Computed values

indium gallium sulfide InGaS3 [Cc], (010)-oriented surface, thickness t = 13.3 Å / rSCAN / electron affinity: 4.35 eV
magnesium mercury sulfide MgHgS2 [R3m], Ga substitutional on Mg, site fraction 1/7 / DFT-LDA (remark: doubtful) / lattice constant c: 19.54 Å / mean distance from the doped site to its 4 nearest neighbours: 2.311 Å
hcp cadmium metal / DFT (PBEsol) / volume: 20.5 Å³ per atom [experiment: volume = 21.59 Å³/atom (diffraction)]
Ga2Al2Se3S [P3m1], P substituting for Se (site 5 of 6), 1 in 18 / hybrid DFT (HSE06) / calculated widest gap near the Fermi level: 0.858 eV / calculated gap between filled and empty levels: 0.000 eV
CsTlClI(110) [P4mm], thickness t = 3.4 Å / r²SCAN+D3(BJ) / electron affinity: 1.83 eV
Cd3Br4Cl2 [P-1], two-dimensional crystal, 2L / rev-vdW-DF2 (remark: doubtful) / hole mass (harmonic mean over directions): 1.567 m_e
manganese aluminum oxide MnAlO3 [P-1], F substitutional on O (site 2 of 3), site fraction 1/18 / PBE+U / net spin moment of the cell: 1 μB / largest spin moment on one atom: 4.570 μB
Hf2ZrSnO8 [P1] / DFT (PBEsol) / mean electron effective mass: 1.32 electron masses